Computed values

Calculations on Bi₂BrClO₈Sb₄ (space group I4/mmm) with AM05 yield a volume of 17 Å³ per atom.

With GGA-PBEsol, we obtain for Bi₂SnO₅ (bismuth tin oxide) (space group Cmc2₁) a volume of 16 Å³ per atom.

With GGA-PBEsol, we obtain for AsC₂GaMn₄ (space group P6̄m2) (at p = 4.5 GPa) a volume of 10 Å³ per atom.

Calculations on As₂Na₆O₁₂Rb₃Sb (space group I222) with r²SCAN yield a volume of 16 Å³ per atom.

Calculations on Rb₂PdHg₂Cl₈ (rubidium palladium mercury chloride) (space group C2/m) with WC (remark: doubtful: it relaxed to a cell whose proportions differ from the given one's by over 8%) yield a volume of 25 Å³ per atom. In experiments on Rb2PdHg2Cl8 (C2/m), the volume is 27.85 Å³/atom (diffraction).

With GGA-PBEsol, we obtain for W₂PtCo₂Si₄ (tungsten platinum cobalt silicide) (space group P3m1) a volume of 14 Å³ per atom.

With GGA-PBEsol, we obtain for Bi₂GeS₄ (space group I4̄m2) a volume of 24 Å³ per atom.

Calculations on LiTiRhGe (lithium titanium rhodium germanide) (space group F4̄3m) with DFT-LDA yield a volume of 13 Å³ per atom.

Calculations on HZO (HfZrO₄) (space group I4₁/a) (+1% equibiaxial strain in (001)) with MACE-MPA-0 (machine-learned potential) yield a volume of 12 Å³ per atom.

Calculations on SeSn₃Te₂ (space group I4/mmm) (ε_[001] = +1.5%, uniaxial) with PET-MAD-S 1.6 (machine-learned potential) yield a volume of 31 Å³ per atom.

Calculations on the In-Ga compound InGa₂ (space group I4/mmm) with HSE (remark: doubtful: it relaxed to a cell whose proportions differ from the given one's by over 8%) yield a volume of 21 Å³ per atom.

Calculations on cubic perovskite BaMoO₃ with HSE yield a volume of 13 Å³ per atom.